- tetragonal YGe₃ (yttrium germanide) (space group I4/mmm, tetragonal), lattice fixed to that of YSi₃: HISS computed band-gap energy 0.0 eV
- orthorhombic ordered SnS₀.₂Te₀.₈ (space group Imm2, orthorhombic), at p = 4 GPa: DFT (LDA) computed band-gap energy 0.0 eV
- NaHCl2 (space group Pnnm): DD-PBE0 computed band-gap energy 8.8 eV
- cubic ScIrCoGe (scandium iridium cobalt germanide) (space group F4̄3m, cubic), at p = 5 GPa: SCAN+rVV10 computed band-gap energy 0.0 eV
- t-lanthanum vanadate: DFT-HSE06 computed band-gap energy 4.7 eV; vs expt.: LaVO4 (P21/c): optical gap = 3.4 eV (roughly, from a Tauc plot that assumes an indirect gap, at room temperature, by diffuse reflectance, on a polycrystal)
- Tl3GaAlSb5 (space group Imm2), on the lattice of In3GaAlSb5: DFT-HSE06 computed band-gap energy 0.0 eV
- tetragonal HfCrN (hafnium chromium nitride) (space group P4/nmm, tetragonal): rev-vdW-DF2 computed band-gap energy 0.0 eV
- orthorhombic Ti₂TaRh intermetallic (space group Ama2, orthorhombic): DFT-HSE06 computed band-gap energy 0.0 eV
- tetragonal NpGa₃ intermetallic (space group P4/mmm, tetragonal), +0.75% [110] uniaxial strain: HSEsol (remark: not the ground state) computed band-gap energy 0.0 eV
- rhombohedral magnesium metagermanate (MgGeO₃) (space group R3, rhombohedral): DFT-HSE06 computed band-gap energy 4.7 eV; vs expt.: MgGeO3 (Pbca): optical gap = 5.68 eV (polycrystal, 295 K, diffuse reflectance)
- monoclinic PbSi₇C₂ (space group Cm, monoclinic): GFN1-xTB (tight binding) computed band-gap energy 0.0 eV
- GaAl5P4N2 (space group Cm): HSE06@PBE computed band-gap energy 1.0 eV
- rhombohedral Ge₂S₃H₂ (space group R3̄, rhombohedral), at p = 1.5 GPa: HSE06+D3 computed band-gap energy 3.4 eV
- Sc2TiZnN (space group P4/mmm), -1.5% uniaxial strain along [001]: r2SCAN+rVV10 computed band-gap energy 0.0 eV
- tetragonal Pd₇PbP₂ (palladium lead phosphide) (space group I4/mmm, tetragonal): DFT (LDA) computed band-gap energy 0.0 eV
- Ti2Cu3 (space group I4/mmm), +2.25% shear strain between [001] and [100]: HISS computed band-gap energy 0.0 eV